Calculations on Hf2In2C in R-3m (-1.5% biaxial strain in the (0001) plane) with PBEsol yield a density of electronic states g(E) within roughly 0.2 eV on either side of the Fermi level of 0.439 states/eV per atom, an E_strain of 7.031 meV atom⁻¹ and a mean in-plane stress σ∥ (positive = tensile) of -3.801 GPa.
Calculations on Ti2CoNiSi2 in R3m with OFR2 yield a density of electronic states g(E) within roughly 0.2 eV on either side of the Fermi level of 0.633 states/eV per atom.
Calculations on Y3Si2C2 in I4/mmm (cell parameters taken from U3Si2C2) with LDA yield a density of electronic states g(E) within roughly 0.2 eV on either side of the Fermi level of 0.511 states/eV per atom.
Calculations on CoGe in P6_3/mmc (input structure in space group P63/mmc) with HSE06 yield a density of electronic states g(E) within roughly 0.2 eV on either side of the Fermi level of 0.309 states/eV per atom and an average band velocity magnitude at EF of 7.831 10⁵ m/s.
Calculations on RuPt2Ni2Co5 in P4mm with PBEsol+SOC yield a density of electronic states g(E) within roughly 0.2 eV on either side of the Fermi level of 1.618 states/eV per atom, a highest spin moment of any atom of 1.799 μB and a max. abs. orbital moment on a single atom of 0.095 μB.
Calculations on Ca2AuGe2 in C2/m with r2SCAN yield a density of electronic states g(E) within roughly 0.2 eV on either side of the Fermi level of 0.280 states/eV per atom.
With r2SCAN, we obtain for Zr2HgGa in P4/mmm (on the lattice of Zr2HgAl) a density of electronic states g(E) within roughly 0.2 eV on either side of the Fermi level of 0.687 states/eV per atom and an average band velocity magnitude at EF of 4.364 10⁵ m/s.
With LDA, we obtain for BaPbAu2As2 in P-3m1 ((11-20)-plane biaxial strain: +1.6%, cell clamped out of plane) a density of electronic states g(E) within roughly 0.2 eV on either side of the Fermi level of 0.175 states/eV per atom.
With PBEsol, we obtain for Pb3SiO in Pm-3m a density of electronic states g(E) within roughly 0.2 eV on either side of the Fermi level of 0.223 states/eV per atom.
Calculations on TiNiZn5 in P4/mmm (under biaxial strain of +0.8% in the (001) plane) with PBEsol yield a density of electronic states g(E) within roughly 0.2 eV on either side of the Fermi level of 0.445 states/eV per atom and a mean in-plane stress σ∥ (positive = tensile) of 0.635 GPa.
With PBEsol, we obtain for NbNi3Te4 in P-43m a density of electronic states g(E) within roughly 0.2 eV on either side of the Fermi level of 1.094 states/eV per atom.
Calculations on FeCo3Pt in P2_1/m with HSE06 yield a density of electronic states g(E) within roughly 0.2 eV on either side of the Fermi level of 0.269 states/eV per atom, a spin polarization around the Fermi energy of -28.71 % and a highest spin moment of any atom of 3.421 μB.
Calculations on CaNiN in P4/mmm (-0.8% axial strain in the [001] direction) with PBEsol yield a density of electronic states g(E) within roughly 0.2 eV on either side of the Fermi level of 0.476 states/eV per atom, an average band velocity magnitude at EF of 4.724 10⁵ m/s, an E_strain of 1.491 meV atom⁻¹ and a uniaxial tensile stress (negative in compression) of -4.255 GPa.
With PBEsol, we obtain for Pt5NiZn4 in P4/mmm a density of electronic states g(E) within roughly 0.2 eV on either side of the Fermi level of 0.583 states/eV per atom, a highest spin moment of any atom of 0.636 μB, an E_MAE (easy axis > 0) of -0.045 meV atom⁻¹, a MCA energy density (+ easy axis, − easy plane) of -0.529 MJ/m³ and a local orbital moment on the most magnetic species of 0.041 μB.
With M06-SX, we obtain for PtS in Fm-3m a density of electronic states g(E) within roughly 0.2 eV on either side of the Fermi level of 0.346 states/eV per atom and an average band velocity magnitude at EF of 14.65 10⁵ m/s.
Calculations on Pt3PdCo4 in P4mm (no spin) with PBEsol+SOC yield a density of electronic states g(E) within roughly 0.2 eV on either side of the Fermi level of 2.314 states/eV per atom.
With vdW-DF-C09, we obtain for Pd6CoAl2 in Fmmm a density of electronic states g(E) within roughly 0.2 eV on either side of the Fermi level of 0.873 states/eV per atom, a spin polarization around the Fermi energy of -62.17 % and a highest spin moment of any atom of 1.673 μB.
Calculations on LuNb2Al4 in I4/mmm with HSE06 yield a density of electronic states g(E) within roughly 0.2 eV on either side of the Fermi level of 0.336 states/eV per atom.
Calculations on MnCrP2 in P6_3/mmc with HSE06 yield a density of electronic states g(E) within roughly 0.2 eV on either side of the Fermi level of 0.335 states/eV per atom, a spin polarization around the Fermi energy of 90.03 % and a highest spin moment of any atom of 4.101 μB.
Calculations on FeCN2 in P6_3/mmc with r²SCAN+rVV10 (remark: not the ground state) yield a density of electronic states g(E) within roughly 0.2 eV on either side of the Fermi level of 0.370 states/eV per atom, a spin polarization around the Fermi energy of -100 % and a highest spin moment of any atom of 3.619 μB.
With PBEsol, we obtain for NbC in P-6m2 (+1.6% uniaxial strain along [0001]) a density of electronic states g(E) within roughly 0.2 eV on either side of the Fermi level of 0.810 states/eV per atom, an average band velocity magnitude at EF of 3.724 10⁵ m/s, an E_strain of 5.781 meV atom⁻¹ and a uniaxial tensile stress (negative in compression) of 10.18 GPa.
With PBEsol, we obtain for Sr2Zn3Al in P-6m2 (under biaxial strain of +1% in the (11-20) plane) a density of electronic states g(E) within roughly 0.2 eV on either side of the Fermi level of 0.653 states/eV per atom and a mean in-plane stress σ∥ (positive = tensile) of 0.802 GPa.
Calculations on LaCu in P6_3/mmc with WC yield a density of electronic states g(E) within roughly 0.2 eV on either side of the Fermi level of 0.943 states/eV per atom.
With PBEsol+SOC, we obtain for Co4N in Pm-3m (under 16 GPa) a density of electronic states g(E) within roughly 0.2 eV on either side of the Fermi level of 1.327 states/eV per atom, a highest spin moment of any atom of 1.881 μB and a max. abs. orbital moment on a single atom of 0.138 μB. In experiments on Co4N (Pm-3m), the ordered moment is 1.75 μB (film, for Co, 17 K, polarised neutron reflectivity at 0.5 T).
Calculations on SrNiP6 in C2/m with WC yield a density of electronic states g(E) within roughly 0.2 eV on either side of the Fermi level of 0.084 states/eV per atom.
Calculations on Y5ScFe2O2 in Amm2 (cell parameters taken from Y5ScGa2O2) with PBEsol (remark: doubtful) yield a density of electronic states g(E) within roughly 0.2 eV on either side of the Fermi level of 0.923 states/eV per atom, a spin polarization around the Fermi energy of -5.89 % and a highest spin moment of any atom of 1.869 μB.
Calculations on Ni7Au2 in P-62m with SCAN+rVV10 yield a density of electronic states g(E) within roughly 0.2 eV on either side of the Fermi level of 0.888 states/eV per atom, a spin polarization around the Fermi energy of -63.53 % and a highest spin moment of any atom of 0.815 μB.
Calculations on Fe3PtNi4 in C2/m with HSE06 yield a density of electronic states g(E) within roughly 0.2 eV on either side of the Fermi level of 0.270 states/eV per atom, a spin polarization around the Fermi energy of -25.03 % and a highest spin moment of any atom of 3.384 μB.
Calculations on Ba2Zr2N5 in P4/mmm with r2SCAN yield a density of electronic states g(E) within roughly 0.2 eV on either side of the Fermi level of 0.620 states/eV per atom.
With mBEEF, we obtain for TaMoRuIr5 in Pmm2 a density of electronic states g(E) within roughly 0.2 eV on either side of the Fermi level of 0.440 states/eV per atom.
Calculations on Ti6Ga2C in I4/mmm (cell parameters taken from V6Ga2C) with PBEsol yield a density of electronic states g(E) within roughly 0.2 eV on either side of the Fermi level of 1.119 states/eV per atom.
Calculations on TiSe in P-6m2 with r2SCAN yield a density of electronic states g(E) within roughly 0.2 eV on either side of the Fermi level of 0.198 states/eV per atom, an average band velocity magnitude at EF of 2.375 10⁵ m/s, a GH of 87.04 GPa, a Young's modulus (Voigt–Reuss–Hill average) of 211.5 GPa, a single-crystal elastic constant C11 of 195.2 GPa and a single-crystal elastic constant C12 of 69.42 GPa.